DFT results

r²SCAN+rVV10 run on Mg₂Pd (I4/mmm) finished: volume = 17.6 Å³/atom
DFT (r2SCAN) run on In₂(BF₄)F (Pnnm) finished: volume = 16.9 Å³/atom
DFT (r2SCAN) run on Lu2TeS2 (Immm) finished: volume = 28.2 Å³/atom
r²SCAN+rVV10 run on Na₃Li₂Bi₄ (I4/mmm) finished: volume = 25.4 Å³/atom
r²SCAN+rVV10 run on ZrAs₂ (Pnma) finished: volume = 19.0 Å³/atom [expt.: volume = 18.87 Å³/atom (diffraction)]
r²SCAN+rVV10 run on LaSb2O4I (P4/mmm) finished: volume = 18.1 Å³/atom
hybrid DFT (HSE06) run on Lu₂O₂Se (P3̄m1) finished: volume = 16.3 Å³/atom
DFT (r2SCAN) run on LiDyTi₂O₆ (Pmc2₁) finished: volume = 10.8 Å³/atom
r²SCAN+rVV10 run on Li₁₀MgSn₆F₃₆ (P312) finished: volume = 15.9 Å³/atom
DFT (r2SCAN) run on Ra2PtAu (Amm2) finished: volume = 33.8 Å³/atom
r²SCAN+rVV10 run on Ba₃Mn₂Cd₄Sb₆ (I4/mmm) finished: volume = 29.5 Å³/atom
DFT (r2SCAN) run on CaIrO3-type MgGeO₃ finished: volume = 9.1 Å³/atom [expt.: MgGeO3 (C2/c): volume = 10.88 Å³/atom (293 K, diffraction)]
r²SCAN+D4 run on TaNbNF7 (Ima2) finished: volume = 14.7 Å³/atom
rev-vdW-DF2 run on vacancy-ordered double perovskite Rb₂TeCl₆ (Fm3̄m) finished: volume = 29.4 Å³/atom [expt.: volume = 29.77 Å³/atom (diffraction)]
r²SCANh run on AuCu3-type LuGa₃ finished: volume = 18.0 Å³/atom [expt.: volume = 18.11 Å³/atom (diffraction)]
DFT (r2SCAN) run on CuAlSi₂P₄ (I4̄) finished: volume = 18.5 Å³/atom